Computed values

Calculations on intermetallic RbMgBi [P4/nmm] (-0.75% isotropic strain within the (110) plane) with r²SCAN yield a lowest optical phonon frequency at Γ (imaginary shown as negative) of 53.31 1/cm.
Calculations on intermetallic CaAg2Sn3 [P6/mmm] with MS-PBEl yield an enthalpy of formation of -0.20 eV atom⁻¹.
Calculations on BaRh2GaAs (barium rhodium gallium arsenide) [I4mm] with PBEsol yield an enthalpy of formation of -0.78 eV atom⁻¹.
With PBEsol, we obtain for NaBaSF [P4/nmm] (+3.6% [001] uniaxial strain) an E(ε) − E(0) of 3.934 meV per atom and a σ_uniaxial (tensile > 0) of 1.658 GPa.
Calculations on KLu2NbO6 (potassium lutetium niobium oxide) [R3] with BLYP yield an enthalpy of formation of -3.25 eV atom⁻¹.
With r2SCAN+SOC, we obtain for Rb2Ca2H4ClF [I4/mmm] an enthalpy of formation of -1.36 eV atom⁻¹.
Calculations on B4P3Sb [Amm2] (-0.75% uniaxial strain along [100]) with PBE0 yield a calculated smallest direct gap of 1.899 eV.
With PET-MAD-S 1.6 (machine-learned potential), we obtain for In4As2NP [Cm] a cell volume per atom of 24.1 Å^3/atom.
With r²SCAN, we obtain for HgIn4Bi4Se (mercury indium bismuth selenide) [R3m] (remark: without LO-TO splitting) a highest optical phonon frequency at Γ of 194 1/cm.
With r²SCAN, we obtain for CuInSn2O6 [R3] a calculated density of 6.872 g/cm3, an average nearest-neighbour interatomic distance of 2.043 Å, an a of 5.394 Å, a c of 14.72 Å and a mean bond length between the In site and its 6 nearest neighbours of 2.207 Å.
Calculations on Rb3NbSe4 (rubidium niobium selenide) [I-43m] with r²SCAN yield a directional harmonic mean hole mass ⟨1/mh*⟩⁻¹ of 1.278 m_e.
Calculations on ordered Si0.75Ge0.25Cl2 [Pm] with rVV10 yield a cell volume per atom of 27.5 Å^3/atom.
Calculations on TaV2Ru3Co3Pt3 [P-1] with r2SCAN+rVV10 yield an enthalpy of formation of -0.30 eV atom⁻¹.
Calculations on In2SiS [R-3m] with HSE03 yield a cell volume per atom of 21.8 Å^3/atom.
Calculations on Cu2TeBr6 [R-3] with rVV10 yield a compression modulus of 20 GPa.
Calculations on BaAg2TiF8 (barium silver titanium fluoride) [P2/m] with r2SCAN+rVV10 yield an electron band mass of 3.96 m_e.
Calculations on intermetallic HfCuGa [P-6m2] with PBEsol yield a DOS within ~0.4 eV of EF of 0.426 states/eV per atom, a G_Hill of 85.05 GPa, a polycrystalline Young's modulus (Hill) of 212.4 GPa, a second-order elastic constant C11 of 259.5 GPa, a second-order elastic constant C12 of 97.09 GPa and a second-order elastic constant C13 of 92.67 GPa.
With LDA, we obtain for Ga2NAs [P3m1] a cell volume per atom of 16.4 Å^3/atom.
With HSE06, we obtain for ordered Nb0.5Ta0.5S1.5Se0.5 [P3m1] (remark: doubtful: it includes the strain energy of another functional's geometry) an enthalpy of formation of -1.07 eV atom⁻¹.
Calculations on MAX-phase Mn2GaC with PBEsol yield a DOS within ~0.2 eV of EF of 0.624 states/eV per atom, a DOS spin polarization near EF of -21.02 %, a G_Hill of 101.6 GPa, a polycrystalline Young's modulus (Hill) of 257.3 GPa, a second-order elastic constant C11 of 296.2 GPa and a second-order elastic constant C12 of 114.4 GPa.
Calculations on CaScCuTe3 (calcium scandium copper telluride) [P2_1/m] with r²SCAN yield a lowest optical phonon frequency at Γ (imaginary shown as negative) of 40.19 1/cm, an isotropic average of the lattice thermal conductivity tensor at room temperature of 1.851 W/mK and a κl,avg (300 K, no isotope scattering) of 1.860 W/mK.
Calculations on ordered In0.5Al0.5Sb [Pmmn] with r²SCAN yield a DOS within ~0.2 eV of EF of 0.366 states/eV per atom.
Experiment gives TaCo2Al (Fm-3m) an ordered moment of 0.75 μB (for Co). Calculations on intermetallic TaCo2Al [Fm-3m] with optB88-vdW yield a DOS within ~0.2 eV of EF of 0.588 states/eV per atom, an average Fermi velocity of 2.568 10⁵ m/s, a DOS spin polarization near EF of 1.11 % and a largest atomic spin magnetic moment of 0.852 μB.
Calculations on intermetallic VPd2Al [Fm-3m] with PBEsol (remark: not the ground state) yield a largest atomic spin magnetic moment of 1.516 μB.
With SevenNet-0 (machine-learned potential), we obtain for intermetallic Mg4CuAg2 [R-3m] a G_Hill of 14.42 GPa, a polycrystalline Young's modulus (Hill) of 39.37 GPa, a second-order elastic constant C11 of 75.46 GPa, a second-order elastic constant C12 of 43.08 GPa, a second-order elastic constant C13 of 31.67 GPa and a second-order elastic constant C33 of 75.76 GPa.
Calculations on ZnAgRhH6 (zinc silver rhodium hydride) [F-43m] with sX-LDA yield a calculated E_gap of 2.44 eV.
With rVV10, we obtain for Hf2ZrSnSe8 [P3m1] (+2.4% shear strain between [11-20] and [0001]) an E(ε) − E(0) of 0.452 meV per atom and a shear stress τ of 0.230 GPa.
Calculations on Sb4O2S2TeSe [Cm] (-2% [010] uniaxial strain) with rVV10 (remark: without LO-TO splitting) yield a highest optical phonon frequency at Γ of 562 1/cm.
With PBEsol+DMFT, we obtain for Ba2LaFeO6 (barium lanthanum iron oxide) [Fm-3m] (remark: not the ground state) a largest persistent d-electron local moment in the paramagnet of 2.935 μB and an instantaneous d-shell moment (maximum over sites) of 3.191 μB.
With r²SCAN, we obtain for ordered Cd0.4Zn0.6O [Cm] (-1.2% [100] uniaxial strain) a lowest optical phonon frequency at Γ (imaginary shown as negative) of 53.18 1/cm.
With HSE06, we obtain for B3PAsSb [P3m1] (biaxially strained by -2.25% in the (0001) plane, cell otherwise fixed) a calculated smallest direct gap of 2.628 eV, an E(ε) − E(0) of 17.64 meV per atom and an average in-plane normal stress (+ tensile, − compressive) of -9.146 GPa.
With HSE06, we obtain for Ru2ZrN (ruthenium zirconium nitride) [Cmmm] an enthalpy of formation of -0.23 eV atom⁻¹.